Calculated properties

SrSn5 (P6/mmm), on the lattice of SrIn5 | hybrid DFT (HSE06) (remark: without LO-TO splitting) | maximum zone-center phonon frequency (no LO-TO splitting) 141 cm⁻¹
rhombohedral Sc₃InGaN₅ (R3m, No. 160) | PET-OMAD-S (machine-learned potential) (remark: without LO-TO splitting) | maximum zone-center phonon frequency (no LO-TO splitting) 655 cm⁻¹
tetragonal GdCuMnGe₂ (I-4m2, No. 119) | DFT (r2SCAN) (remark: without LO-TO splitting) | maximum zone-center phonon frequency (no LO-TO splitting) 259 cm⁻¹
tetragonal AgInTe₂ (I-42d, No. 122), +2.25% uniaxial deformation along [110] | hybrid DFT (HSE06) (remark: without LO-TO splitting) | maximum zone-center phonon frequency (no LO-TO splitting) 165 cm⁻¹ [observed: unstrained AgInTe2 (I-42d): highest zone-centre phonon 168 cm⁻¹ (far-infrared reflectivity)]
trigonal SrBaNI (P-3m1, No. 164) | PET-MAD-S 1.6 (machine-learned potential) (remark: without LO-TO splitting) | maximum zone-center phonon frequency (no LO-TO splitting) 394 cm⁻¹
MgBeHg2S4 (I-42m) | DFT (r2SCAN) (remark: without LO-TO splitting) | maximum zone-center phonon frequency (no LO-TO splitting) 478 cm⁻¹
tetragonal RhAg₄ (I4/m, No. 87), +1.2% uniaxial deformation along [001] | DFT-PBEsol (remark: without LO-TO splitting) | maximum zone-center phonon frequency (no LO-TO splitting) 182 cm⁻¹
rhombohedral Ga₃Al₂NSb₄ (R3m, No. 160) | DFT-PBEsol (remark: without LO-TO splitting) | maximum zone-center phonon frequency (no LO-TO splitting) 580 cm⁻¹
La2RuTe (R-3m) | DFT-PBEsol (remark: without LO-TO splitting) | maximum zone-center phonon frequency (no LO-TO splitting) 145 cm⁻¹
cubic MnTiF₆ (Fm-3m, No. 225) | WC (remark: without LO-TO splitting) | maximum zone-center phonon frequency (no LO-TO splitting) 618 cm⁻¹
monoclinic NbWSe₄ (P2/m, No. 10) | r2SCAN+rVV10 (remark: without LO-TO splitting) | maximum zone-center phonon frequency (no LO-TO splitting) 312 cm⁻¹
GaAs (P42/mnm), +3.6% biaxial strain in the (001) plane | DFT (r2SCAN) (remark: without LO-TO splitting) | maximum zone-center phonon frequency (no LO-TO splitting) 267 cm⁻¹ [observed: unstrained GaAs (F-43m): highest zone-centre phonon 267.5 cm⁻¹ (zone-centre TO phonon)]
tetragonal SnGe₃Si₆ (I-4m2, No. 119), -3% uniaxial deformation along [110] | DFT (r2SCAN) (remark: without LO-TO splitting) | maximum zone-center phonon frequency (no LO-TO splitting) 480 cm⁻¹
rhombohedral CsSbI₆ (R-3m, No. 166) | DFT-PBEsol (remark: without LO-TO splitting) | maximum zone-center phonon frequency (no LO-TO splitting) 135 cm⁻¹
tetragonal Cu₂InGaS₄ (I-4, No. 82), [001], [110] shear strain component = +1.8% | PET-OMat-S (machine-learned potential) (remark: without LO-TO splitting) | maximum zone-center phonon frequency (no LO-TO splitting) 323 cm⁻¹
rhombohedral GaGeSb₂ (R-3m, No. 166) | DFT-PBEsol (remark: without LO-TO splitting) | maximum zone-center phonon frequency (no LO-TO splitting) 145 cm⁻¹
tetragonal Ti₃Pt₄ (I4/mmm, No. 139), -0.8% uniaxial deformation along [100] | PET-MAD-S 1.6 (machine-learned potential) (remark: without LO-TO splitting) | maximum zone-center phonon frequency (no LO-TO splitting) 249 cm⁻¹
trigonal Be₂CdZnTe₄ (P3m1, No. 156) | PBEsol+U (remark: without LO-TO splitting) | maximum zone-center phonon frequency (no LO-TO splitting) 480 cm⁻¹
trigonal Ba₃Bi₂ (P-3m1, No. 164), with the lattice vectors of Sr₃Bi₂ | HSE12s (remark: without LO-TO splitting) | maximum zone-center phonon frequency (no LO-TO splitting) 122 cm⁻¹
Ba3Sb2O8 (R-3m), +2.4% biaxial strain in the (0001) plane, other dimensions held | DFT (r2SCAN) (remark: without LO-TO splitting) | maximum zone-center phonon frequency (no LO-TO splitting) 761 cm⁻¹
hexagonal BaO (P6₃mc, No. 186) | r2SCAN+rVV10 (remark: without LO-TO splitting) | maximum zone-center phonon frequency (no LO-TO splitting) 375 cm⁻¹ [observed: BaO (Fm-3m): highest zone-centre phonon 146 cm⁻¹ (infrared TO mode)]
BaCaTe2 (R3m), on the lattice of BaSrTe2 | DFT (r2SCAN) (remark: without LO-TO splitting) | maximum zone-center phonon frequency (no LO-TO splitting) 177 cm⁻¹
YInO3 (Pnma), +1.5% shear strain between [001] and [010] | DFT (r2SCAN) (remark: without LO-TO splitting) | maximum zone-center phonon frequency (no LO-TO splitting) 630 cm⁻¹ [observed: unstrained YInO3 (P63cm): highest zone-centre phonon 611 cm⁻¹ (powder, 295 K, Raman)]
monoclinic HgTlBiSnBr₄ (Cm, No. 8) | DFT-PBEsol (remark: doubtful: it relaxed to a cell whose proportions differ from the given one's by over 8%; without LO-TO splitting) | maximum zone-center phonon frequency (no LO-TO splitting) 140 cm⁻¹